DFT results

β-Si3N4(0001) surface terminated with 6.0 NH2 and 6.0 NH per nm², band of the Si-N stretch of NH2 bonded to Si (mixed with the motion of the slab's own bonds; one mode per cell) at the reacting site after the step N-H* + Hf(NMe2)4 → N-Hf(NMe2)3* + HNMe2, in-plane cell area of 1.5 nm² / r2SCAN+rVV10 (remark: such values missed their lab check in r2SCAN+rVV10; the product may have lower forms) / harm. freq.: 861 1/cm / harmonic freq. (deuterated, H → D): 824 1/cm
L21 AgAuZn2 / r²SCAN / unit cell dimension a: 6.284 Å; vs measured: a = 6.296 Å (diffraction)
unimolecular decomposition of BF2Br(g) to BFBr(g) and F(g) / CCSD(T)//ωB97X-D3(BJ) (remark: not checked against measurements) / dissociation energy at 0 K: 7.17 eV
bare Co(0001) versus methylated amorphous SiO2 (SiOCH model) with 2.8 Si-CH3 per nm² and 1.4 OH per nm², initial uptake of bis(ethylcyclopentadienyl)ruthenium after the inhibitor acetylacetone (enol) (100 Pa; a full layer wherever it stays), under 10 Pa of precursor / transition-state theory on rev-vdW-DF2//r2SCAN+rVV10 (no better than guessing on published processes) (remark: this method missed its lab check on sticking probabilities; first steps on ideal surfaces, not a film's selectivity; one patch of a glass that a learned potential made; the limits are for a further step that takes 1 s or no time; the slab may have a lower form; this approach missed its lab check on selectivity; uptake on Co(0001) may be too high; uptake on SiOCH may be too high) / lower limit of log10 of the uptake-rate ratio Co(0001)/SiOCH at 150 °C: -9.2 / upper end of the range of log10(rate on Co(0001) / rate on SiOCH) for uptake at 150 °C: -6.3
LiIrIn2 (Fm-3m), r2SCAN structure / r²SCAN / ρ₀λ figure of merit in the constant-mean-free-path approximation: 9.75 ×10⁻¹⁶ Ω m²
gaseous PBr3⁻, doublet, anion of: phosphorus tribromide / ωB97X-D3(BJ) / harmonic wavenumber of normal mode 1 of 6 in order of increasing frequency: 42 1/cm / harmonic wavenumber of normal mode 2 of 6 in order of increasing frequency: 98 1/cm / harmonic wavenumber of normal mode 3 of 6 in order of increasing frequency: 103 1/cm / harmonic wavenumber of normal mode 4 of 6 in order of increasing frequency: 175 1/cm / harmonic wavenumber of normal mode 5 of 6 in order of increasing frequency: 199 1/cm / harmonic wavenumber of normal mode 6 of 6 in order of increasing frequency: 407 1/cm
H2S adsorbate on the clean (111) surface of aluminum, adsorbed as the whole molecule, 0.91 per square nanometre / r2SCAN+rVV10 / shortest adsorbate–surface S–Al distance: 2.75 Å / largest Δr(S–H) upon adsorption: 0.007 Å
low-density non-crystalline InGaZnO4 (mass density 5.53 g/cm³), O atom (bonded to 2 In, 1 Ga and 1 Zn; 3.19 Å from the defect) at an O vacancy (charge 0; the missing O was bonded to 1 Ga and 2 Zn; nearest metals Ga at 1.4 Å, Zn at 1.8 Å, Ga at 2.9 Å, Zn at 3.1 Å and Ga at 3.8 Å) / HSE06 on r2SCAN geometries (remark: such values missed their lab check; a learned potential made the glass; the sign means little, as η is near 1) / ¹⁷O quadrupolar coupling constant C_Q: 3.88 MHz
titanium disilicide (Fddd, No. 70), P interstitial, P on the Si site with the host atom pushed off it, p(P2) = 1 bar, assuming no compound formation / PBEsol on rescaled r2SCAN geometries (remark: not checked against measurements; a lower, broken-up form of the interstitial isn't counted) / log10 of the phosphorus solubility (atoms per host atom) at 100 °C: -19.2 / log10 of the phosphorus solubility (atoms per host atom) at 400 °C: -12.4 / log10 of the phosphorus solubility (atoms per host atom) at 800 °C: -9.2
an isolated pair of neutral Kr and Sb atoms, lowest electronic state found / scalar-relativistic r2SCAN / HOMO energy at 0.3 Å: -3.88 eV / HOMO energy at 0.35 Å: -2.84 eV / HOMO energy at 0.4 Å: -2.73 eV / HOMO energy at 0.45 Å: -3.54 eV / HOMO energy at 0.5 Å: -3.05 eV / HOMO energy at 0.6 Å: -3.43 eV
one Na atom on a free-standing pristine MoSe2 monolayer with the trigonal prismatic 1H structure / r2SCAN+rVV10 (remark: this method missed its lab check) / adsorption energy at the most stable site, relative to the isolated atom (positive = bound): 1.19 eV / E_TS − E_free atom for penetration through the sheet: 4.55 eV / energy at the most stable site relative to bulk Na: -0.05 eV / transition-state energy for passing through the sheet, relative to bulk Na: 5.68 eV
low-k organosilicate glass (SiCOH) with a 2:3 CH3:Si ratio (Si27C18O45H54 supercell), one triplet O2 molecule, diffusion bottleneck in a single cell, its center 1.81 Å from the closest atom of the guest-free glass, closest contact d(O–H) = 2.43 Å / transition-state theory on r2SCAN+rVV10 (remark: not checked against measurements; the glass is a bond-switching model; the search can miss sites where the gas takes an electron or reacts; what the saddle joins is unconfirmed; the top is approximate, as no saddle converged; uncertain by an order of magnitude or more; a real film may be far more permeable) / log₁₀[P/(mol m⁻¹ s⁻¹ Pa⁻¹)] (that cell, dilute gas, 25 °C): -16.6 / log₁₀[P/(mol m⁻¹ s⁻¹ Pa⁻¹)] (that cell, dilute gas, 200 °C): -15.6 / log₁₀[P/(mol m⁻¹ s⁻¹ Pa⁻¹)] (that cell, dilute gas, 400 °C): -15.0
amorphous In-Ga-Zn-O (In:Ga:Zn = 4:1:1), In atom (with a share of the trapped electrons; neighbours O at 2.12, 2.17, 2.17, 2.33 and 2.47 Å; nearest metal In at 3.16 Å; 2.07 Å from the defect) at an O vacancy (charge 0; the missing O was bonded to 3 In and 1 Zn; nearest metals In at 1.7 Å, In at 2.1 Å, Zn at 2.3 Å, In at 2.4 Å and Zn at 3.3 Å) / r²SCAN (remark: such values missed their lab check, which had only other elements; a learned potential made the glass; it may ionize in a larger cell) / ¹¹⁵In nuclear quadrupole coupling constant (C_Q): 256 MHz / electric field gradient asymmetry parameter: 0.63
Σ99 (771)[1-10] symmetric tilt grain boundary in rock-salt TiN / r2SCAN + Landauer transport (remark: this method missed its lab check on pure metals' clean boundaries; a lower structure may exist; may not be converged) / resistance–area product (RA): 0.496 fΩ m² / mean probability of electron backscattering at the interface: 38.6 % / Landauer–Büttiker conductance per unit area: 0.7769 ×10¹⁵ S/m²
Mo(110) with 3.6×10¹⁴ F/cm² on its terrace, etch step *MoF + *F → MoF2(g) (the Mo is an adatom, and takes F from the terrace), surface area of 1.12 nm² per cell / RPBE//r2SCAN+rVV10 (remark: not checked against measurements) / surface reaction energy before product desorption: 0.30 eV / reaction energy to the adsorbed product in its most stable configuration found: -0.14 eV
thermal Rh ALD on Rh(111) with [Rh(hfac)(CO)2] as precursor and H2O2 as co-reactant, doses: 10 Pa for 2 s then 100 Pa for 10 s, with 5 s purges, hfac: hexafluoroacetylacetonate / a mean-field microkinetic model on r2SCAN+rVV10//rev-vdW-DF2 (worse than guessing on published processes) (remark: this model missed its lab check; depends on steps whose barriers are unknown; the model has no sink for the precursor's carbon, so any that stays limits growth; the slab's lower magnetic state isn't used; self-limited growth, with solid C favoured; not yet steady) / net number of Rh atoms deposited per unit area per cycle at 200 °C: 0.17 atoms/nm²